Computed values

ordered In1.5Al0.5O3 [R3, No. 146] by RPBE => calculated E_g 1.91 eV
SnSi2 [I-4m2, No. 119], (110) in-plane biaxial strain of +0.8% by DFT-HSE06 => calculated E_g 0.89 eV
TiAlI6 [R3, No. 146], at the lattice parameters of TiCrI6 by LDA+U (remark: doubtful: the gap is so narrow that the bands may be crossed or inverted) => calculated E_g 0.07 eV
ordered KBr0.5I0.5 [P4/mmm, No. 123] by HSE06@PBE => calculated E_g 3.99 eV
Ca2In2O5 [Ima2, No. 46], (001) in-plane biaxial strain of -0.5% by HSE06@PBE => calculated E_g 2.29 eV
ordered InTe0.5Se0.5, two-dimensional crystal, both in-plane lattice constants changed by -1% by rSCAN => calculated E_g 1.48 eV
PbCdSe2 [P-6m2, No. 187] by r²SCAN+rVV10 => calculated E_g 0.00 eV
MgSn3O4 [P4mm, No. 99] by HSE06@PBE => calculated E_g 1.74 eV
In2AlGaN3As [Amm2, No. 38] by DFT-r2SCAN => calculated E_g 0.00 eV
TaCl2I2 [Immm, No. 71] by PBE0@PBE => calculated E_g 2.62 eV
ScYAl2O6 [P-3m1, No. 164], at 2.5 GPa by DFT (LDA) => calculated E_g 4.16 eV
ordered W0.75Mo0.25O3 [Cm, No. 8], +2.4% strain along [100], no Poisson relaxation by HSE06@PBE => calculated E_g 3.00 eV
RuSTe [Cm], -1% biaxial strain in the (001) plane by DFT-PBEsol => calculated E_g 0.00 eV
tetradymite-type Sb2SeTe2 [R-3m], +1.5% shear strain between [11-20] and [0001] by DFT-HSE06 (remark: doubtful: the step to a band edge, which was taken from another method's bands, may not hold here) => calculated E_g 0.00 eV [observed: unstrained Sb2SeTe2 (R-3m): band gap = 0.34 eV (296 K, optical transmission)]
GeSn2N4 [Pm, No. 6] by HSE06@PBE => calculated E_g 1.34 eV
Sc2TaNbO8 [I-4], -3% biaxial strain in the (001) plane by PBE0 => calculated E_g 5.85 eV
RbLaS2 [R-3m, No. 166], (10-10) in-plane biaxial strain of -2.4% by HSE06@PBE => calculated E_g 3.43 eV [observed: RbLaS2 (R-3m): band gap = 3.84 eV (doped, band edge in photoluminescence excitation)]
Na2F [P-3m1, No. 164] by PBE+SOC => calculated E_g 0.00 eV
CsGeI2Br [Pmmm, No. 47] by GW (G₀W₀@PBE) => calculated E_g 2.51 eV
NiAuSi4 [P4/mmm, No. 123], at 4.5 GPa by DFT-PBE => calculated E_g 0.00 eV
ordered Ge0.25Si0.75 [Fmm2, No. 42] by DFT-r2SCAN => calculated E_g 0.34 eV
luzonite-type In0.75Ga0.25As [P-43m, No. 215], uniaxial strain ε = -3% along [110] by PW91 => calculated E_g 0.00 eV [observed: unstrained In0.75Ga0.25As (alloy, F-43m): band gap = 0.57 eV (12 K, band-to-band photoluminescence peak)]
CsRbTiCl6 [F-43m, No. 216], at the lattice parameters of CsRbZrCl6 by DFT-PBE => calculated E_g 2.24 eV
Hf2Ta [P-3m1, No. 164], at 1 GPa by DFT-PBEsol => calculated E_g 0.00 eV
CdSn3S4 [P4mm, No. 99], at 4 GPa by rev-vdW-DF2 => calculated E_g 0.00 eV
Bi2SbGaTe6 [Cm, No. 8], (100) in-plane biaxial strain of +0.75% by DFT (LDA) => calculated E_g 0.00 eV
Na3OI [Pm-3m, No. 221], (001) in-plane biaxial strain of -1.2% by GW (G₀W₀@PBE) => calculated E_g 3.28 eV
Al4HfNbC5 [R3m, No. 160] by DFT-PBEsol => calculated E_g 0.00 eV
GaAl2Sb3 [P3m1], at 4 GPa by WC => calculated E_g 0.73 eV
tetragonal lead(II) titanate, at 10 GPa by PBE0 => calculated E_g 3.38 eV
Li5AsO [F-43m, No. 216] by DFT-PBE => calculated E_g 0.42 eV
ordered IrGe0.25Si0.75 [R3, No. 146], at the lattice parameters of Co4GeSi3 by DFT (LDA) => calculated E_g 0.00 eV